Ti3GaO (Cmcm): theory against experiment

Band gap
- calculated, SG4: 0.00 eV
- calculated, PBEsol+DMFT: 0.00 eV
- calculated, HSE06: 0.00 eV
- calculated, LDA: 0.00 eV
- calculated, GGA-PBEsol: 0.00 eV
- calculated, r²SCAN+rVV10: 0.00 eV
- calculated, r²SCAN: 0.00 eV
- measured: 0 eV (metallic, no gap)